DFT results

Bi2GeTe4 (space group R-3m) by optB88-vdW -> V/N 33 Å3/atom [experiment: volume 29.61 Å³/atom (diffraction)]
HfTa₃B₈ (hafnium tantalum boride) (space group No. 191) by r2SCAN -> V/N 9 Å3/atom